{"formula": "Ca2ZrPt7P3 (calcium zirconium platinum phosphide)", "sg": "I-4m2", "xc": "r²SCAN", "density of states within about 0.4 eV of the Fermi energy [states/eV per atom]": 0.324}
{"formula": "Ge2H8NO2P", "sg": "P2_1/c", "xc": "r²SCAN+D3(BJ)", "average volume per atom [Å3/atom]": 11.8}
{"formula": "Co3P2O8", "sg": "P-1", "xc": "LDA", "largest local magnetic moment (spin contribution) [Bohr magnetons]": 2.590, "measured": "Co3P2O8 (P21/c): ordered moment = 3.77 μB (single crystal, for Co, 4.2 K, single-crystal neutron diffraction)"}
{"formula": "In2SnC", "sg": "P63/mmc", "xc": "BEEF-vdW", "average volume per atom [Å3/atom]": 21.0}
{"formula": "Y3Au2Ag3 intermetallic", "sg": "P-62m", "xc": "r²SCAN", "average volume per atom [Å3/atom]": 22.7}
{"formula": "lead tetrafluoride", "sg": "C2/c", "xc": "rev-vdW-DF2", "E_form [eV/atom]": -1.87, "measured": "PbF4 (I4/mmm): formation enthalpy = -222.3 kcal/mol, or -1.928 eV/atom (single crystal, 298 K)"}
{"formula": "Ca3Fe2O5Cl2", "sg": "I4/mmm", "xc": "r²SCAN", "E_form [eV/atom]": -2.44}
{"formula": "WCoPt2", "sg": "I4/mmm", "case": "spins alternating (001) planes", "xc": "r²SCAN", "net magnetic moment μ [Bohr magnetons per atom]": 0.00}
{"formula": "ScGaAl2N4 (scandium gallium aluminum nitride)", "sg": "C2/m", "xc": "SevenNet-0 (machine-learned potential)", "lowest q = 0 optical phonon frequency ν_opt (minus sign if imaginary) [cm⁻¹]": 174.5}
{"formula": "Al4NP2Sb", "sg": "Amm2", "case": "shear strain of +1.5% between the [010] and [001] directions", "xc": "HSE06", "density of states within about 0.2 eV of the Fermi energy [states/eV per atom]": 0.076}
{"formula": "Zr4NbN4 (zirconium niobium nitride)", "sg": "I4/m", "xc": "MACE-MPA-0 (machine-learned potential)", "remark": "without LO-TO splitting", "highest optical phonon frequency at Γ [cm⁻¹]": 484}
{"formula": "PdBi2F12 (palladium bismuth fluoride)", "sg": "P-1", "xc": "r²SCAN+rVV10", "remark": "doubtful: two programs disagree under rev-vdW-DF2", "E_form [eV/atom]": -1.92}
{"formula": "ScSF", "sg": "Pmmn", "xc": "GW (G₀W₀@HSE06)", "computed smallest direct gap [eV]": 4.735}
{"formula": "silicon carbide", "sg": "P4_122", "xc": "r²SCAN", "volumetric mass density [g/cm³]": 2.997, "mean nearest-neighbour distance [Å]": 1.827, "lattice constant a [Å]": 4.514, "lattice constant c [Å]": 4.362, "average distance from the C site to its 4 nearest neighbors [Å]": 1.827, "measured": "SiC (phase not stated): density = 3.16 g/cm³ (ceramic, 293 K, sintered)"}
{"formula": "LaGa2 intermetallic", "sg": "P6/mmm", "xc": "HSE06", "density of states within about 0.2 eV of the Fermi energy [states/eV per atom]": 0.397, "Fermi velocity averaged over the Fermi surface [10⁵ m/s]": 6.248}
{"formula": "Ni4SnSi3 (nickel tin silicide)", "sg": "Cmm2", "xc": "HSE06", "average volume per atom [Å3/atom]": 12.6}
{"formula": "Cd6S5Te", "sg": "R3", "case": "+1% uniaxial strain parallel to [1-100]", "xc": "GLLB-SC", "me* [m0]": 0.15}
{"formula": "CoNiPd4 intermetallic", "sg": "Amm2", "xc": "PET-OMat-S (machine-learned potential)", "Voigt–Reuss–Hill shear modulus [GPa]": 46.45, "Hill-averaged Young's modulus [GPa]": 127.3, "ν (Hill average)": 0.370, "longitudinal wave speed cL in a polycrystal [km s⁻¹]": 4.588, "transverse sound velocity vt of the polycrystalline aggregate [km s⁻¹]": 2.083, "elastic Debye temperature θD [K]": 289.8}
{"formula": "Ga3In2N2Sb3", "sg": "R3m", "xc": "PBEsol", "E_form [eV/atom]": 0.21}
{"formula": "Mn2Co4SiGe", "sg": "P4/mmm", "xc": "PBEsol+SOC", "density of states within about 0.2 eV of the Fermi energy [states/eV per atom]": 0.308, "largest local magnetic moment (spin contribution) [Bohr magnetons]": 3.061, "largest orbital moment magnitude on any atom [Bohr magnetons]": 0.028}
{"formula": "Fr4NaAg3S4 (francium sodium silver sulfide)", "sg": "C2/m", "case": "at 1 GPa", "xc": "HSEsol", "computed smallest direct gap [eV]": 2.804}
{"formula": "Sn5STe4", "sg": "R-3m", "case": "(10-10) biaxial strain, ε = +1%", "xc": "HSE06", "computed electronic band gap [eV]": 0.00}
{"formula": "PdAuAl2 intermetallic", "sg": "P-3m1", "xc": "PET-MAD-S 1.6 (machine-learned potential)", "E_form [eV/atom]": -0.48}
{"formula": "ZnAt2", "sg": "I-42d", "xc": "HISS", "c13 [GPa]": 7.89, "c33 [GPa]": 16.94, "c44 [GPa]": 9.72, "ν (Hill average)": 0.200, "longitudinal wave speed cL in a polycrystal [km s⁻¹]": 1.504, "transverse sound velocity vt of the polycrystalline aggregate [km s⁻¹]": 0.921}
{"formula": "MgPbZnSe3 (magnesium lead zinc selenide)", "sg": "P3m1", "xc": "PBEsol", "E_form [eV/atom]": -0.70}
{"formula": "Hf2CoAl4 intermetallic", "sg": "Cm", "xc": "LDA", "remark": "doubtful: it includes the strain energy of another functional's geometry", "E_form [eV/atom]": -0.30}
{"formula": "CrRhF6", "sg": "P-31c", "case": "on the lattice of CuRhF6", "xc": "PBEsol+DMFT", "maximum dynamically screened moment of a d shell in the paramagnetic state [Bohr magnetons]": 2.940, "max. instantaneous d moment [Bohr magnetons]": 3.027}
{"formula": "UIr2Ge2", "sg": "I4/mmm", "case": "+1% biaxial strain in the (001) plane", "xc": "HSEsol", "remark": "not the ground state", "computed electronic band gap [eV]": 0.00}
{"formula": "Fr2ZrH6 (francium zirconium hydride)", "sg": "P-3m1", "xc": "PBEsol", "average volume per atom [Å3/atom]": 19.4}
{"formula": "strontium metatantalate", "sg": "C2/m", "case": "(100) biaxial strain, ε = +1.5%", "xc": "SevenNet-l3i5 (machine-learned potential)", "energy difference ΔE with respect to the unstrained lattice [meV/atom]": 3.660, "mean in-plane stress (negative in compression) [GPa]": 2.545}
{"formula": "Ag4InGa", "sg": "Cmcm", "xc": "r²SCAN", "lattice constant a [Å]": 8.641, "lattice constant b [Å]": 10.99, "lattice constant c [Å]": 4.570, "volumetric mass density [g/cm³]": 9.428, "mean nearest-neighbour distance [Å]": 2.798, "d_min(Ga–first shell) [Å]": 2.661}
{"formula": "LiGaS2", "sg": "I-42d", "xc": "LDA", "average volume per atom [Å3/atom]": 19.3, "measured": "LiGaS2 (Pna21): volume = 20.01 Å³/atom (diffraction)"}